crystal	space group	measured	functional	remark	result
Ni5RuZn4	P4/mmm, No. 123	-	r2SCAN	-	volume 11.7 Å³ per atom
Ti4Ni3Ir	R-3m, No. 166	-	r2SCAN	-	formation energy -0.52 eV per atom
Na2Co(SeO4)2·2H2O	P-1, No. 2	-	r2SCAN+U	-	elastic constant (C24) 4.9 GPa; elastic constant (C25) 1.6 GPa; elastic constant (C26) 6.6 GPa; elastic constant (C34) 9.3 GPa; elastic constant (C35) -2.1 GPa; elastic constant (C36) -1.0 GPa
YFeSn2	P-1, No. 2	-	r2SCAN	-	log moment slope with log volume 0.34; hydrostatic bulk modulus 58.6 GPa
MnNi9Ga2	P4/mmm, No. 123	-	r2SCAN	-	permittivity at 633 nm (ε1) -11; permittivity at 633 nm (ε2) 28
Sr2AcSbO6	P2_1/c, No. 14	-	r2SCAN	-	mean Bader basin volume (Sr) 17.2 Å³; mean Bader basin volume (Ac) 21.2 Å³; mean Bader basin volume (Sb) 9.1 Å³; mean Bader basin volume (O) 15.3 Å³
SrPd2F11	I4/mcm, No. 140	-	r2SCAN	-	mean Bader basin volume (Sr) 16.9 Å³; mean Bader basin volume (Pd) 10.0 Å³; mean Bader basin volume (F) 14.5 Å³
La6PtZn5	Cmmm, No. 65	-	r2SCAN	-	states at the Fermi level 0.76 per eV per atom
Sr5Si2N6	C2/m, No. 12	-	r2SCAN	-	electron mass (at 4° from the normal to the bc plane) 0.42 m_e; electron mass (along b) 0.45 m_e; electron mass (at 4° from c) 0.55 m_e
Ni2IrB	Cmcm, No. 63	-	r2SCAN	metallic, and in good metals electrons carry most of the heat	bulk over shear modulus 3.11; longitudinal sound speed 5.48 km/s; transverse sound speed 2.60 km/s; mean sound speed 2.92 km/s; Debye temperature 401 K; minimum lattice thermal conductivity 1.3 W/(m K)
PdPtAgSn	F-43m, No. 216	-	r2SCAN	-	permittivity at 633 nm (ε1) -5.6; permittivity at 633 nm (ε2) 6.9
MgIn2	Cmcm, No. 63	-	r2SCAN	-	resistivity times mean free path along worst axis 10.1 ×10⁻¹⁶ Ω m²
Pt2Zn	I4/mmm, No. 139	-	r2SCAN	-	states at Fermi level with spin-orbit coupling 0.41 per eV per atom; cohesive energy with spin-orbit coupling 4.33 eV/atom
CeCuSn	P6_3mc, No. 186	saturation moment per atom 0.3333 μB (in a saturating field, 5 K, VSM magnetisation at 80 kOe)	r2SCAN	-	net magnetic moment 0.00 μB per atom
Y4PtAsSe2	P2/m, No. 10	-	r2SCAN	-	shear modulus 38.6 GPa; Young's modulus 98.9 GPa; Poisson ratio 0.28; density 6.63 g/cm³; hydrostatic bulk modulus 75.6 GPa; universal anisotropy index 0.76
CuFe5(PO4)6	R3, No. 146	-	r2SCAN+U	-	field gradient Vzz (Cu) 1.75 ×10²¹ V/m²; field gradient's asymmetry (Cu) 0.00; quadrupole coupling size (Cu) 9.33 MHz; highest NQR line (Cu) 4.66 MHz
ZnSn3Sb4	R3m, No. 160	-	r2SCAN+rVV10	-	mean Bader basin volume (Zn) 18.9 Å³; mean Bader basin volume (Sn) 33.8 Å³; mean Bader basin volume (Sb) 39.8 Å³
AgAu5	Cm, No. 8	-	r2SCAN	-	mean Bader charge (Ag) 0.27 e; mean Bader charge (Au) -0.05 e
ordered IrSn0.75Ge0.25	Pm, No. 6	-	r2SCAN	-	electrons per atom (filled shells, Ge 4s) 1.5; band centre from the Fermi level (filled shells, Ge 4s) -9.22 eV; electrons per atom (filled shells, Ge 4p) 2.6; band centre from the Fermi level (filled shells, Ge 4p) -4.06 eV
Ag(O2)F	C222_1, No. 20	-	r2SCAN shifted to the HSE06 gap	-	calculated onset above band gap 0.12 eV; onset of direct absorption at 10 per μm 2.49 eV; direct absorption at 589 nm 0.00 per μm; efficiency of an ideal solar cell 0.5 μm thick by direct absorption 13.0 %
Ca2Au3Ga2	Cmcm	-	r2SCAN	-	unscreened plasma energy of free electrons 3.94 eV; least unscreened plasma energy over polarisations 3.51 eV; lowest plasmon 11.96 eV; plasmonic quality −ε1/ε2 at 633 nm 0.61; sunlight absorbed by an opaque piece 36 %; daylight through a 10 nm film 34 %
BaPd5Sb2	Immm, No. 71	-	r2SCAN	-	plasma frequency 3.27 eV; rms Fermi velocity 4.27 ×10⁵ m/s; resistivity times mean free path 20.9 ×10⁻¹⁶ Ω m²; lowest plasma frequency 2.59 eV; highest plasma frequency 3.90 eV; resistivity times mean free path along best axis 14.4 ×10⁻¹⁶ Ω m²
Y2Pt2Ga	C2/c, No. 15	-	r2SCAN	-	electrons per atom (filled shells, Y 4d) 2.0; band centre from the Fermi level (filled shells, Y 4d) -2.76 eV; electrons per atom (filled shells, Pt 5d) 8.9; band centre from the Fermi level (filled shells, Pt 5d) -3.83 eV; electrons per atom (filled shells, Ga 4s) 1.2; band centre from the Fermi level (filled shells, Ga 4s) -6.91 eV
La3CoAl2O9	P-3m1, No. 164	-	r2SCAN+U	-	quadrupole coupling size (Al) 0.191 MHz; highest NQR line (Al) 0.057 MHz
MgPd8P2	C2/m, No. 12	-	r2SCAN	-	formation energy -0.53 eV per atom
NaTlPo	P4/nmm	-	r2SCAN+rVV10	-	formation energy -0.56 eV per atom
ScHfCoRh	F-43m, No. 216	-	r2SCAN	-	site moments (Sc) -0.14 μB; site moments (Hf) -0.15 μB; site moments (Co) 1.45 μB; site moments (Rh) 0.31 μB
Sr2W3O10	C2/m, No. 12	-	r2SCAN+U	-	electron density of states mass 2.2 m_e; effective density of conduction states at 300 K 8e+19 per cm³; distance to the next conduction band of its spin 0.14 eV; hole mass 2.1 m_e; hole density of states mass 5.7 m_e; effective density of valence states at 300 K 3.4e+20 per cm³
Na2MnCl5	Cmcm, No. 63	-	HSE06	-	sizes of the largest moments within atomic spheres (Mn) 3.73 μB
ZnVO3	P-1, No. 2	-	r2SCAN+U	-	shear modulus 45.9 GPa; Young's modulus 119 GPa; Poisson ratio 0.30; density 5.26 g/cm³; hydrostatic bulk modulus 40.7 GPa; universal anisotropy index 12
Sc2RuPt	P4/mmm	-	r2SCAN	metallic, and in good metals electrons carry most of the heat	bulk over shear modulus 2.10; longitudinal sound speed 5.20 km/s; transverse sound speed 2.81 km/s; mean sound speed 3.13 km/s; Debye temperature 364 K; minimum lattice thermal conductivity 0.92 W/(m K)
BaPt2GeBi	P2_1/m, No. 11	-	r2SCAN	-	unscreened plasma energy of free electrons 3.61 eV; least unscreened plasma energy over polarisations 2.53 eV; lowest plasmon 12.15 eV; sunlight absorbed by an opaque piece 45 %; daylight through a 10 nm film 28 %; width of hyperbolic range 0.00 eV